Calculated properties

r2SCAN+rVV10 predicts that orthorhombic gallium oxychloride (space group Pca2_1, no. 29) has a ΔEf of -1.80 eV atom⁻¹. r2SCAN gives tetragonal In1 Pa1 Rh2 (space group I4/mmm, no. 139) a ΔEf of -0.67 eV atom⁻¹. PBE predicts that Co4Be3B (space group Im-3m) has a ΔEf of -0.31 eV atom⁻¹. r2SCAN+rVV10 predicts that Cu2ZnSiSe4 (space group Pmn21) has a ΔEf of -0.48 eV atom⁻¹. r2SCAN+U gives tetragonal Fe1 O6 Os1 Sr2 (space group P4/mmm, no. 123) a ΔEf of -2.26 eV atom⁻¹. r2SCAN predicts that tetragonal La1 P2 Rh1 Ru1 (space group P4/nmm, no. 129) has a ΔEf of -1.16 eV atom⁻¹. r2SCAN predicts that CsKNaSb (space group F-43m) has a ΔEf of -0.54 eV atom⁻¹. r2SCAN+D4 predicts that tetragonal zirconium oxysulfide has a ΔEf of -2.82 eV atom⁻¹. r2SCAN+U gives cubic Ca1 Ni1 O2 (space group Fd-3m, no. 227) a ΔEf of -2.20 eV atom⁻¹. r2SCAN+U predicts that triclinic Ba2 Cr2 O8 Sr1 (space group P1, no. 1) has a ΔEf of -2.67 eV atom⁻¹. r2SCAN+rVV10 gives tetragonal As2 Ge5 Zn1 (space group P-4m2, no. 115) a ΔEf of -0.09 eV atom⁻¹. r2SCAN+rVV10 gives rhombohedral cesium nonachlorodithallate(III) (space group R-3c, no. 167) a ΔEf of -1.65 eV atom⁻¹. r2SCAN+U predicts that Sr2CrSbO6 (space group I4/m) has a ΔEf of -2.62 eV atom⁻¹. r2SCAN gives orthorhombic lithium aluminum nitride (space group Ibam, no. 72) a ΔEf of -0.94 eV atom⁻¹. Experimentally, Li3AlN2 (Ia-3) has a formation enthalpy of -568 kJ/mol (298 K, calorimetry). HSE06 gives monoclinic Cl2 Nd2 O7 Ta2 (space group C2/m, no. 12) a ΔEf of -3.11 eV atom⁻¹. r2SCAN+rVV10 predicts that cubic Ca3 Ga4 Ni4 (space group I-43m, no. 217) has a ΔEf of -0.50 eV atom⁻¹.